1. monoclinic C2HfSi in Pm, #6: GGA-PBE cell volume per atom 12.4 Å³/atom
2. hexagonal Co3Ir in P-6m2, #187: DFT-LDA net magnetic moment μ 0.00 Bohr magnetons per atom
3. rock-salt SnSb in Fm-3m, +0.5% uniaxial strain along [001]: GGA-PBEsol lowest optical-branch frequency at the BZ center (negative for an imaginary mode) 77.57 cm-1
4. monoclinic C8Si7Sn in Pm, #6: TPSS directional harmonic mean hole mass ⟨1/mh*⟩⁻¹ 0.661 m0
5. molybdenum(IV) selenide, freestanding sheet: PW91 ionisation energy 5.39 eV
6. orthorhombic O4SiSn in Cmmm, #65, (001) plane strained biaxially by -2%: GGA-PBE computed minimum direct band gap 2.484 eV
7. rhombohedral MnO6SnTi2 in R3, #146, (0001) plane strained biaxially by -1%: DFT-LDA maximum local spin moment 4.667 μ_B
8. antifluorite Li2Te in Fm-3m, at 0.5 GPa: HSE06@PBE computed bandgap energy 3.11 eV
9. Ni2In3 in P-3m1, -1% biaxial strain in the (0001) plane: DFT-LDA D(E) averaged from about 0.2 eV below to about 0.2 eV above EF 0.320 states/eV per atom, average in-plane stress (tensile positive) -2.388 GPa
10. InGa3P4 in R3m, -1.2% uniaxial strain along [1-100]: GGA-PBE directional harmonic mean hole mass ⟨1/mh*⟩⁻¹ 0.215 m0, strain energy Es 1.162 meV atom⁻¹, tension-positive uniaxial stress -1.380 GPa
11. cubic HfW in Pm-3m, #221: GGA-PBEsol lattice parameter along the a axis 3.294 angstrom, ρ_calc 16.83 g cm⁻³, average nearest-neighbor distance 2.853 angstrom, shortest Hf nearest-neighbour distance 2.853 angstrom, longest Hf–neighbour distance in the first coordination sphere 2.853 angstrom
12. rhombohedral InO3Sc in R-3, #148: r²SCAN cell volume per atom 12.3 Å³/atom
13. K2WAgF6 in Fm-3m: GGA-PBEsol ρ_calc 4.623 g cm⁻³, average nearest-neighbor distance 2.285 angstrom, lattice parameter along the a axis 8.859 angstrom, average F-site bond length (2 nearest neighbors) 2.215 angstrom
14. tetragonal CdPtSeTe in P4/mmm, #123: SCAN (remark: doubtful: it includes the strain energy of another functional's geometry) enthalpy of formation -0.26 eV per atom
15. rocksalt magnesium selenide in Fm-3m, #225: GGA-PBEsol bulk modulus B0 65 GPa [measured: bulk modulus = 62.8 GPa (powder, energy-dispersive X-ray diffraction under pressure)]
16. HfTiV2O8 in C222, -1.5% biaxial strain in the (010) plane: CHGNet 0.3.0 (machine-learned potential) cell volume per atom 12.2 Å³/atom
17. Sc3GaAlN5 in I4mm: MACE-MPA-0+D3(BJ) (machine-learned potential) enthalpy of formation -1.47 eV per atom
18. tetragonal aurous bromide in P4_2/ncm, #138: PET-MAD-S 1.6+D3(BJ) (machine-learned potential) cell volume per atom 27.4 Å³/atom [measured: volume = 28.02 Å³/atom (diffraction)]
19. B2 TiRu in Pm-3m, at 1.5 GPa: GGA-PBE D(E) averaged from about 0.2 eV below to about 0.2 eV above EF 0.257 states/eV per atom, average Fermi velocity 7.140 10⁵ m/s
20. tetragonal caesium lead bromide in I4/mcm, #140: SCAN computed bandgap energy 2.02 eV
21. rhombohedral C4GePb5 in R3m, #160: rev-vdW-DF2 D(E) averaged from about 0.2 eV below to about 0.2 eV above EF 0.349 states/eV per atom
22. tetragonal FeN2Pb2 in I4/mmm, #139: GGA-PBEsol (remark: not the ground state) enthalpy of formation 0.59 eV per atom
23. cubic cadmium gallium sulfide in Fd-3m, #227, +1.2% uniaxial strain parallel to [001]: r²SCAN (remark: doubtful) effective mass of electrons 0.47 m0 [measured: unstrained CdGa2S4 (I-4): electron mass = 0.21 m_e (single crystal, along c, 10 K, analysis of measured exciton spectra)]
24. fcc Ir in Fm-3m: r²SCAN C44 275.9 GPa, melting temperature Tm 2387 K, VRH Poisson's ratio 0.241, aggregate compressional wave velocity VP 5.582 km s⁻¹, polycrystalline transverse sound velocity 3.260 km s⁻¹, Debye temperature from elastic constants 443.5 K [measured: C44 = 256 GPa (single crystal, 300 K), melting point = 2454 °C, or 2727 K (fcc), Poisson's ratio = 0.26, longitudinal speed of sound = 5380 m/s (fcc, 293 K), transverse speed of sound = 3042 m/s (polycrystal, 293 K), Debye temperature = 420 K (calorimetric, fit of specific heat)]
25. hexagonal osmium in P6_3/mmc, #194: MS2 D(E) averaged from about 0.2 eV below to about 0.2 eV above EF 0.562 states/eV per atom, average Fermi velocity 8.062 10⁵ m/s
26. ScSbSeTe2, sheet, +4% biaxial strain in its plane: GGA-PBEsol (remark: doubtful) conduction band minimum below the vacuum level 4.45 eV
27. rocksalt cadmium(II) telluride: GGA-PBE cell volume per atom 28.9 Å³/atom [measured: CdTe (F-43m): volume = 34.01 Å³/atom (diffraction)]
28. orthorhombic N3Nb2Ta in Pmn2_1, #31, (001) plane strained biaxially by -0.8%: r²SCAN lattice parameter along the a axis 2.925 angstrom, unit-cell edge length b 8.574 angstrom, c-axis lattice parameter 5.131 angstrom, ρ_calc 10.55 g cm⁻³, average nearest-neighbor distance 2.214 angstrom, shortest Nb nearest-neighbour distance 2.217 angstrom
29. cubic nickel monoantimonide in Fm-3m, #225: WC (remark: doubtful: it includes the strain energy of another functional's geometry) total energy with respect to the P63/mmc structure 284.4 meV atom⁻¹
30. CsAlHf2S5O in Amm2: GGA-PBE directional harmonic mean hole mass ⟨1/mh*⟩⁻¹ 0.880 m0
31. tetragonal S5TaV in I4mm, #107, lattice parameters set to TaNbS5 values: r²SCAN average nearest-neighbor distance 2.293 angstrom, average V-site bond length (5 nearest neighbors) 2.304 angstrom
32. cubic zirconium dialuminide in Fd-3m, #227: GGA-PBEsol cell volume per atom 17.4 Å³/atom